## BaCuF4 [I4/mcm]
r2SCAN+rVV10 results
average volume per atom: 16.1 Å³/atom
expt.: BaCuF4 (Cmc21): volume 14.46 Å³/atom (diffraction)

## L21 GdCu2In
GGA-PBE results
formation energy: -0.31 eV per atom